Computed values

TlSe-type In0.5Ga0.5Te in #140 by HISS -> calculated band gap 0.30 eV
Fr3Cs3H2F4 in C2/m by HSE -> calculated band gap 3.87 eV
ferroelectric LiNbO3 in #161, [0001], [1-100] shear strain component = +1.2% by HISS -> calculated band gap 5.81 eV; vs observed: unstrained LiNbO3 (trigonal, R3c): band gap = 4.2 eV (single crystal)
monoclinic ordered PbSe0.2Te0.8 in #12, +1% equibiaxial strain in (010) by HSE -> calculated band gap 1.03 eV
orthorhombic SiH3Br in #36, at 3 gigapascals by PBE0 -> calculated band gap 6.29 eV
rhombohedral AuIrS2 in #166, under uniaxial strain of +2% in the [0001] direction by HSE -> calculated band gap 2.04 eV
Ba2LaNbO6 in I4/m, +1.6% uniaxial strain along [100] by WC -> calculated band gap 3.03 eV
tetragonal FeMn4 in #87, lattice parameters set to FeNi4 values by GGA-PBEsol -> calculated band gap 0.00 eV
Ca2HfSnO6 in C2/m by HSE -> calculated band gap 5.87 eV
VW2TiSi8 in P4/mmm by PBEsol+DMFT -> calculated band gap 0.00 eV
monoclinic NiGa2S4 in #12, under uniaxial strain of -3% in the [010] direction by HSE -> calculated band gap 1.77 eV; vs observed: unstrained NiGa2S4 (trigonal layered, P-3m1): optical gap = 1.5 eV (single crystal, reflectance with Kramers-Kronig analysis)
TaRhGe in F-43m by HSE -> calculated band gap 1.75 eV